Computed values

Compound, Space group, Functional, Mean atomic volume [Å^3/atom], measured
L21 Ni2NbAl, -, HSEsol, 12.8, -
NiAs-type PtPb, -, HSE06, 22.1, volume = 21.49 Å³/atom (diffraction)
Mn1 Pd1, "Pm-3m, cubic", vdW-DF2, 15.9, volume = 15.63 Å³/atom (diffraction)
aluminum triiodide, "P21/c, monoclinic", r2SCAN0, 45.2, volume = 41.17 Å³/atom (diffraction)
In2 Li2 Se6 Si1, "Cc, monoclinic", PBE, 26.6, "volume = 25.07 Å³/atom (296 K, diffraction)"
barium tetratitanate, "Pmmn, orthorhombic", HSE06, 12.4, -
Cu2SnS3, Cc, vdW-DF2, 22.7, "volume = 20.06 Å³/atom (293 K, diffraction)"
ferric oxychloride, "Pmmn, orthorhombic", r2SCAN, 16.8, volume = 16.47 Å³/atom (diffraction)